Simulation summary

BaMn3O4 (Fm-3m)
functional: r2SCAN meta-GGA
formation enthalpy: -1.8 eV per atom

ThOs2Si2 (I4/mmm)
functional: r2SCAN meta-GGA
formation enthalpy: -0.8 eV per atom

Cr2SiB2 (P63/mmc), spin polarisation off
functional: r2SCAN meta-GGA
rigidity modulus: 167 GPa
Young's modulus E: 411 GPa

Ag2Se (Cmcm)
functional: r2SCAN meta-GGA
net spin moment: 0.0 μB/atom

TiNi2Zn (Fm-3m)
functional: the RPA on formation and cohesion (on PBEsol's orbitals)
remark: from hcp Ti
energy of formation from the elements within the RPA: -0.41 eV per atom

TiVMoB6 (P-6m2)
functional: r2SCAN meta-GGA
cell volume per atom: 8 Å3/atom

K3NiO2(O2) (P-1)
functional: r²SCAN+U
ρ_calc: 2.92 g/cm3
D(EF): 0.341 per eV per atom

Zn2C (Pn-3m)
functional: r2SCAN meta-GGA
calculated bandgap energy: 1.0 eV

Tm2YbCO2 (P-3m1)
functional: r2SCAN meta-GGA
ρ_calc: 10.86 g/cm3
ΔE vs. competing phases: 4 meV per atom
D(EF): 0.46 per eV per atom

MnFeGeO4 (Cmc21)
functional: r²SCAN+U
ρ_calc: 5.16 g/cm3
ΔE vs. competing phases: 23 meV per atom

RuC3O3I2 (C2/m)
functional: r²SCAN+rVV10
cell volume per atom: 21 Å3/atom

BaAl2Si2 (P-3m1)
functional: r2SCAN meta-GGA
cell volume per atom: 24 Å3/atom
measured: BaAl2Si2 (Pnma): volume 23.12 Å³/atom (10 K, diffraction)